Simulation summary

Q: What does HSE06@PBE give for NaAuBr2 in R-3m (at 0.5 GPa)?
A: The calculated band gap Eg is 1.9 eV.

Q: What does PET-OMat-S (machine-learned potential) give for TaTiC2 in P4/mmm?
A: The volume is 11 Å^3/atom.

Q: What does rigid-ion Morse (force field) give for GeSi2O6 in C2, no. 5 (-1.5% biaxial strain in the (001) plane)?
A: The volume is 13 Å^3/atom.

Task: estimate the GW (G0W0 from PBE) result for GaBN2 in P3m1, no. 156.
Answer: calculated Eg^dir 4.782 eV

Q: What does MACE-MPA-0+D3(BJ) (machine-learned potential) give for MoWSe2Te2 in P-6m2, no. 187?
A: The volume is 22 Å^3/atom.

Q: What does PET-OMat-S (machine-learned potential) give for LiInRbKCl6 in F-43m, no. 216?
A: The volume is 27 Å^3/atom.

Q: What does PBE0 give for AlScB2N4 in Pm, no. 6 (on the lattice of GaAlB2N4)?
A: The calculated Eg^dir is 5.113 eV.

Q: What does BLYP give for MoV2TaCN3 in P3m1, no. 156?
A: The Fermi-level density of states is 0.333 states/eV per atom.

Task: estimate the PBE+D3(BJ) result for ordered W0.5Mo0.5S2 in Pm, no. 6 (-2.4% biaxial strain in the (001) plane).
Answer: distance from tungsten to the furthest atom in its first coordination sphere 2.745 Å and strain along the (001) plane normal 2.449 %

Task: estimate the PBE+D3(BJ) result for Ge2SiN4 in Cc, no. 9.
Answer: calculated band gap Eg 2.7 eV

Q: What does PW91 give for NbScBa2O6 in P4/mmm, no. 123?
A: The volume is 15 Å^3/atom.

Task: estimate the HSE06 result for a sheet of BiSbSe3.
Answer: electron affinity χ 4.9 eV

Task: estimate the GGA-PBE result for zinc-blende CdS in F-43m.
Answer: volume 27 Å^3/atom
In the lab, it shows a volume of 24.81 Å³/atom (diffraction).

Task: estimate the LDA result for FeCo2 in P-6m2 (at 4 GPa).
Answer: magnetic moment per atom 0.5 μ_B/atom

Task: estimate the r²SCAN result for Pb2SbNbO6 in Pmm2, no. 25.
Answer: crystallographic density Dx 7.413 g/cm³, average nearest-neighbor distance 2.050 Å, lattice parameter along the a axis 3.959 Å, cell parameter along the b axis 8.017 Å, c-axis lattice parameter 5.117 Å and Sb-site bond length averaged over the 5 nearest neighbours 2.206 Å

Q: What does PET-OMat-S (machine-learned potential) give for B2 W0.5Mo0.5?
A: The ΔHf is 0.0 eV atom⁻¹.